## rhombohedral MgInAlO$_{4}$ (#160), uniaxially strained by +2% along [0001]
hybrid DFT (HSE06) results
calculated bandgap energy: 4.22 eV

## orthorhombic Mg$_{5}$CdHfO$_{8}$ (#71)
DFT-PBEsol results
calculated bandgap energy: 3.14 eV

## tetragonal AgInS$_{2}$, uniaxially strained by -1% along [100]
DFT-PBEsol results
calculated bandgap energy: 0.26 eV
lab value: unstrained AgInS2 (tetragonal chalcopyrite, I-42d): band gap 1.87 eV

## orthorhombic PbSi$_{3}$CGe$_{3}$ (#38), biaxially strained by +0.75% in the (010) plane
HSE12s results
calculated bandgap energy: 0.00 eV

## magnetite (Fe$_{3}$O$_{4}$) (#227)
hybrid DFT (HSE06) results
calculated bandgap energy: 0.00 eV

## triclinic Na$_{2}$BeGeSe$_{3}$S (#1), biaxially strained by +0.75% in the (001) plane
hybrid DFT (HSE06) results
calculated bandgap energy: 3.22 eV

## In2Sc2Ni (Fmmm)
HSE12s results
calculated bandgap energy: 0.00 eV

## PtO2 (P63mc)
B3LYP results
calculated bandgap energy: 3.24 eV
lab value: PtO2 (P-3m1): band gap 1.8 eV (nanostructure, quoted from Jin et al.)